Calculations on S substituting for O in AuO in P21/c (1 in 16) with HSE06 hybrid DFT yield a calculated largest gap near E_F of 0.976 eV and a calculated gap between the highest occupied and lowest unoccupied levels of 0.976 eV.
With HSE06 hybrid DFT, we obtain for a Ga-on-Ge substitution in Be1 Ge1 Hg1 Se4 in I-4 (1 out of 5) a calculated largest gap near E_F of 1.694 eV and a calculated gap between the highest occupied and lowest unoccupied levels of 0.000 eV.
Calculations on a Ti-on-Ca substitution (site 1 of 3) in Ca6 O1 Si2 in P2_1/c (1 out of 24) with HSE06 hybrid DFT yield a calculated largest gap near E_F of 0.669 eV, a calculated gap between the highest occupied and lowest unoccupied levels of 0.669 eV, a total spin moment m_s of the cell of 2 μB and a maximum spin magnetic moment on a single atom of 1.428 μB.
With r2SCAN+rVV10, we obtain for Rh substituting for Ge in alpha-GeSe in Pnma (1 in 16) a calculated largest gap near E_F of 0.302 eV and a calculated gap between the highest occupied and lowest unoccupied levels of 0.240 eV. Measurements on undoped GeSe (Pnma) find a band gap of 1.0 eV (single crystal, optical absorption).